- Zr₂Ti₃Ge₄ in P2₁/c, #14: r2SCAN E_form -0.9 eV per atom
- La₃Sb₂S in P3̄m1, #164: r2SCAN E_form -1.8 eV per atom
- MgCoGe in P4/nmm, #129: r2SCAN E_form -0.2 eV per atom
- Li₂Pt₂H₅ in Imma, #74: r2SCAN E_form -0.4 eV per atom
- Sr₃VO₆ in Cm, #8: HSE06 E_form -2.7 eV per atom
- CuMnCl₃ in R3̄, #148: r2SCAN+U E_form -1.3 eV per atom
- AcAlO₃ in Pm3̄m, #221: r2SCAN E_form -3.6 eV per atom
- MgPdAu₄ in C2/m, #12: r2SCAN E_form -0.3 eV per atom
- YTaGe in P4/nmm, #129: r2SCAN E_form -0.7 eV per atom
- Fe₂Co₃Al in P3̄m1, #164: r2SCAN E_form -0.3 eV per atom
- LiBeSb in P6₃mc, #186: r2SCAN E_form -0.3 eV per atom
- Y₂Rh₃Ge₅ in Ibam, #72: r2SCAN E_form -0.8 eV per atom
- RaCd2P2 in P-3m1: r2SCAN+rVV10 E_form -0.7 eV per atom
- Ba3Sr4O7 in R-3m: r2SCAN E_form -2.9 eV per atom
- PbAs₂O₆ in P3̄1m, #162: r2SCAN E_form -1.4 eV per atom
- half-Heusler LiCdAs in F-43m: r2SCAN E_form -0.6 eV per atom
- YC in C2/m, #12: optB86b-vdW E_form -0.3 eV per atom
- Mn₃O₄ in I4₁/amd, #141: r2SCAN+U E_form -2.1 eV per atom; vs measured: formation enthalpy = -1386 kJ/mol (298 K)
- Ba₃SiI₂ in Fddd, #70: r2SCAN+rVV10 E_form -1.3 eV per atom
- NbNiAs in Pnma, #62: r2SCAN E_form -0.6 eV per atom
- Al4C2SeS in R3m: r2SCAN E_form -0.7 eV per atom
- pilsenite (Bi₄Te₃): rev-vdW-DF2 E_form -0.2 eV per atom
- Nb₆Mo₅Ir in Immm, #71: r2SCAN E_form -0.2 eV per atom
- Bi₂Ge₃Se₆ in R3̄m, #166: rev-vdW-DF2 E_form -0.3 eV per atom
- Ti₆Pd₇Al₁₆ in Fm3̄m, #225: r2SCAN E_form -0.7 eV per atom
- beta-GaO(OH) in Pmn21: r2SCAN E_form -1.7 eV per atom; vs measured: GaO(OH) (Pnma): formation enthalpy = -1.827 eV/atom (powder, from solubility measurements and heat-capacity entropy)
- Hf₂Pt₃Cu in P4mm, #99: r2SCAN E_form -1.0 eV per atom
- CoGa₂ in P4/mmm, #123: r2SCAN+rVV10 E_form -0.2 eV per atom
- LaMnSi in P4/nmm, #129, no spin: r2SCAN E_form -0.3 eV per atom
- Cu7Si in Fm-3m: r2SCAN E_form 0.0 eV per atom
- CaLa2SnN in P4/mmm: r2SCAN E_form -1.1 eV per atom
- SrTeO₄ in I4₁/a, #88: r2SCAN E_form -1.9 eV per atom